DFT results

Q: What does HSE06 hybrid DFT give for CsInW2O8 [P-3m1]?
A: The theoretical bandgap is 6.3 eV.

Q: What does HSE06 hybrid DFT give for magnesium cadmium zinc oxide (MgCd2ZnO4) [Pm, monoclinic]?
A: The E_form is -1.6 eV atom⁻¹.

Task: estimate the GFN1-xTB (tight binding) result for lead monotelluride [P63/mmc, hexagonal] (uniaxially strained by +1.6% along [11-20], zero transverse strain) (remark: without LO-TO splitting).
Answer: ω_max(Γ) 159 1/cm
As measured, unstrained PbTe (Fm-3m) has a highest zone-centre phonon of 31.7 cm⁻¹ (a transverse optical mode, at 300 K).

Q: What does optB88-vdW+U give for magnesium vanadium iodide (MgVI4) [R-3m, rhombohedral] (+3.6% strain applied along the [11-20] axis)?
A: The net magnetization is 0.5 μ_B/atom.

Task: estimate the DD-r2SCANH result for cesium lanthanum lutetium sulfide (Cs3LaLu2S6) [Cm, monoclinic].
Answer: theoretical bandgap 4.1 eV

Q: What does SOGGA11 give for germanium ditelluride [P42/mnm, tetragonal]?
A: The V/N is 29 Å^3/atom.

Task: estimate the r2SCAN meta-GGA result for cadmium gold silicide (Cd2Au3Si) [R-3m, rhombohedral] (at the lattice parameters of Cd2Ni3Si).
Answer: theoretical bandgap 0.0 eV

Q: What does r2SCAN meta-GGA give for monoclinic H2CdO2 (under biaxial strain of +3% in the (001) plane, other dimensions fixed)?
A: The strain energy is 6.684 meV per atom and the mean in-plane normal stress in the tension-positive convention is 3.241 GPa.

Task: estimate the r2SCAN meta-GGA result for RhYBC [P4/nmm, tetragonal].
Answer: E_form -0.7 eV atom⁻¹

Q: What does DFT (PBEsol) give for Ti3Co2Ir3 intermetallic [P-62m, hexagonal] (-2.4% strain applied along the [0001] axis) (remark: without LO-TO splitting)?
A: The ω_max(Γ) is 280 1/cm.

Q: What does AM05 give for ZrCoBi [F-43m] (+1% uniaxial strain along [110])?
A: The strain energy is 0.935 meV per atom and the uniaxial stress (tension positive) is 1.604 GPa.

Q: What does GFN1-xTB (tight binding) give for Pd7Zn intermetallic [Fm-3m, cubic]?
A: The Hill-averaged shear modulus GH is 12.56 GPa, the Young's modulus (Voigt–Reuss–Hill average) is 36.46 GPa, the elastic stiffness c11 is 135.3 GPa, the elastic stiffness c12 is 118.7 GPa, the elastic stiffness c44 is 16.55 GPa and the νH is 0.451.

Q: What does PET-OMat-S (machine-learned potential) give for scandium nitride (Sc2N) [P63mc, hexagonal]?
A: The softest optical mode frequency at q = 0 (negative if unstable) is 48.37 1/cm.

Task: estimate the PET-MAD-S 1.6 (machine-learned potential) result for ZrTiGe2O8 [C222].
Answer: V/N 12 Å^3/atom

Task: estimate the r2SCAN meta-GGA result for Zn2Pb2Se3Te [Pm, monoclinic].
Answer: effective mass of electrons 0.25 m0

Q: What does PBEsol+SOC give for CaCoOS [Cmc21] (+3% shear strain between [010] and [100])?
A: The net magnetization is 0.0 μ_B/atom.